First-principles data

Within mTASK, strontium fluorotitanate [R$\bar{3}$m] (remark: doubtful) is found to have an electron effective mass of 7.56 electron masses.
Within LDA, Ti$_3$Ir [Fm$\bar{3}$m] is found to have a volume of 14.6 Å³ per atom. In experiments on Ti3Ir (Pm-3n), the volume is 15.71 Å³/atom (diffraction).